First-principles data

Calculations on SmScO3 [Pnma] with r2SCAN yield a density of 6.37 g/cm³ and an energy above competing phases of -24 meV/atom. Calculations on ordered Zr0.5Ti0.5N(10-14) surface [R-3m] with r2SCAN yield a work function of 2.36 eV. With HSE06, we obtain for Zn3GaS4Cl [P-4] a calculated band gap of 3.15 eV. With r2SCAN+rVV10, we obtain for KAs3O5 [C2/m] a hole self-trapping energy of 0.83 eV and a depth of the self-trapped hole's level of 1.93 eV. Calculations on Cd6Hg4GdLiTe6Se6 [P1] with HSE06 yield a calculated band gap of 0.88 eV. With r2SCAN+rVV10, we obtain for Lu2O2Se [P63/mmc] a volume of 16.0 Å³/atom. Calculations on AlMg2LiS4 [Pmn21] with GW (G0W0 from r2SCAN) yield a calculated band gap of 5.93 eV. With r2SCAN, we obtain for Ni2Zr3Sc3 [Amm2] a volume of 20.3 Å³/atom. Calculations on Ag4LiF5 [I4] with r2SCAN yield a shear modulus of 16 GPa and a Young's modulus of 43 GPa. Calculations on Mo2WO6 [P42/mnm] with r2SCAN+U+rVV10 yield a largest atomic moment of 1.66 μB, a magnetisation of 0.00 T and a lead of parallel spins over the best other order of -67 meV per magnetic atom. Calculations on Ba3Ge2H2O6 [R-3m] with r2SCAN+rVV10 yield a net magnetic moment of 0.00 μB/atom. As measured, Ta2O5 (Pmmm) has a volume of 12.73 Å³/atom (diffraction). With r2SCAN, we obtain for Ta2O5 [Pnma] a volume of 12.1 Å³/atom. Calculations on NaBa4Cu3S4F4 [P-42m] with HSE06 yield a net magnetic moment of 0.00 μB/atom. With r2SCAN+rVV10, we obtain for Rb8HBr4F3 [R-3m] a density of 3.63 g/cm³, an energy above competing phases of 49 meV/atom and a cohesive energy of 3.17 eV/atom. Calculations on Ta2W2As [Imm2] with r2SCAN yield a net magnetic moment of 0.00 μB/atom. With r2SCAN, we obtain for Fe2CoAl8 [C2/m] a shear modulus of 69 GPa and a Young's modulus of 170 GPa. With r2SCAN, we obtain for a neutral missing N atom in Zr8ZnN4 [I4/m] (N-rich) a formation energy of 4.22 eV. With r2SCAN, we obtain for GeV2O5(001) surface [Cmcm] a surface energy of 0.74 J/m2. With r2SCAN, we obtain for ThRh [Cmcm] a density of 11.99 g/cm³, an energy above competing phases of -131 meV/atom, a cohesive energy of 6.69 eV/atom and a states at Fermi level of 0.58 per eV per atom. With r2SCAN+rVV10, we obtain for FeSrN2 [P-1] a net magnetic moment of 0.00 μB/atom. Calculations on the (11-22) surface of Ti3Ta2Ir3O [P63/mcm] with PBEsol yield a surface energy of 2.34 J/m2. Calculations on CuLa2LiO2Te2 [P-4m2] with r2SCAN yield a bulk modulus of 65 GPa. With r2SCANh, we obtain for Zn15SrSeS15 [Pmc21] a net magnetic moment of 0.00 μB/atom. With r2SCAN, we obtain for In2O3(001) surface [Pnma] (remark: perhaps lowered by a distortion) a surface energy of 1.01 J/m2.